Simulation summary

Formula; Symmetry; Case; Theory; Remark; Result; measured
CdZn2S2Se; P3m1; Au_Zn center (next to 3 S and 1 Se), 1 in 8; HSE06; -; "calculated widest gap in the density of states around EF 1.997 eV; calculated HOMO-LUMO energy gap ΔEHL 0.000 eV"; -
HfGeTi2O8; P3; -; PBEsol+U; -; "calculated widest gap in the density of states around EF 4.032 eV; calculated HOMO-LUMO energy gap ΔEHL 4.032 eV"; -
ordered In0.25Ga0.75Te0.25Se0.75; P3m1; under -0.75% of biaxial strain in the (0001) plane (on the ordered crystal's own axes); HSE06; -; "calculated widest gap in the density of states around EF 1.276 eV; calculated HOMO-LUMO energy gap ΔEHL 1.276 eV"; -
HPbOBr; Pnma; -; TPSS; -; "calculated widest gap in the density of states around EF 3.243 eV; calculated HOMO-LUMO energy gap ΔEHL 3.243 eV"; -
normal spinel CoGa2O4; -; -; r2SCAN; -; "calculated widest gap in the density of states around EF 1.427 eV; calculated HOMO-LUMO energy gap ΔEHL 1.427 eV"; optical gap = 3.55 eV (single crystal, melt-grown bulk, ellipsometry)
CrF3; R-3c; Ni_Cr center, 1 in 8; r2SCAN; -; "calculated widest gap in the density of states around EF 1.966 eV; calculated HOMO-LUMO energy gap ΔEHL 0.000 eV"; -
BaS; I4/mmm; under +1% of biaxial strain in the (001) plane; HSE06; -; "calculated widest gap in the density of states around EF 3.003 eV; calculated HOMO-LUMO energy gap ΔEHL 3.003 eV"; unstrained BaS (rock salt, Fm-3m): band gap = 3.8 eV
Na2PdC2; P-3m1; B_C center, under -1.2% of biaxial strain in the (0001) plane (on the ordered crystal's own axes), 16.7% B; HSE06; -; "calculated widest gap in the density of states around EF 0.815 eV; calculated HOMO-LUMO energy gap ΔEHL 0.000 eV; net spin magnetisation per cell 1 μ_B; highest spin magnetic moment among all atomic sites 0.239 μ_B"; undoped Na2PdC2 (P-3m1): smallest direct gap = 2.09 eV (powder, diffuse reflectance)
ordered Sb2S0.5Se1.5Te; P1; -; PBE0@PBE; -; "calculated widest gap in the density of states around EF 1.080 eV; calculated HOMO-LUMO energy gap ΔEHL 1.080 eV"; -
Mg3Cd3SeTe5; P3m1; -; WC; -; "calculated widest gap in the density of states around EF 0.645 eV; calculated HOMO-LUMO energy gap ΔEHL 0.645 eV"; -
ordered W0.5Mo0.5S0.5Te1.5; P3m1; neutral Mo_W center, 24-atom cell; HSE06@PBE; -; "calculated widest gap in the density of states around EF 0.878 eV; calculated HOMO-LUMO energy gap ΔEHL 0.878 eV"; -
YTaO4; P21; N_O center (site 2 of 4), 1 in 16; r2SCAN+D3(BJ)-ATM; -; "calculated widest gap in the density of states around EF 2.041 eV; calculated HOMO-LUMO energy gap ΔEHL 1.483 eV"; undoped YTaO4 (phase not stated): optical gap = 5.1 eV (absorbance spectrum)
ordered CuAl0.5Ga0.5O2; P-3m1; neutral Ga_Al center, 32-atom cell; HSE06; -; "calculated widest gap in the density of states around EF 2.629 eV; calculated HOMO-LUMO energy gap ΔEHL 2.629 eV"; undoped CuAl0.5Ga0.5O2 (alloy, R-3m): band gap = 2.84 eV (optical absorption)
ordered Ge1.5Si1.5N4; P-6; -; HSE06@PBE; -; "calculated widest gap in the density of states around EF 4.771 eV; calculated HOMO-LUMO energy gap ΔEHL 4.771 eV"; -
fluorite-type SrF2; -; -; HSE06@PBE; -; "calculated widest gap in the density of states around EF 9.390 eV; calculated HOMO-LUMO energy gap ΔEHL 9.390 eV"; -
ordered Ga0.5Al0.5P0.5As0.5; Pmm2; neutral Ga_As center, 32-atom cell; r2SCANh; doubtful; "calculated widest gap in the density of states around EF 0.376 eV; net spin magnetisation per cell 0.491 μ_B; highest spin magnetic moment among all atomic sites 0.097 μ_B"; -